LiCu4PBi2 in P4/mmm, No. 123
functional: WC
volume: 21 Å³ per atom

C54 titanium disilicide in Fddd, No. 70
functional: PBEsol
volume: 14 Å³ per atom
lab value: volume 14.14 Å³/atom (diffraction)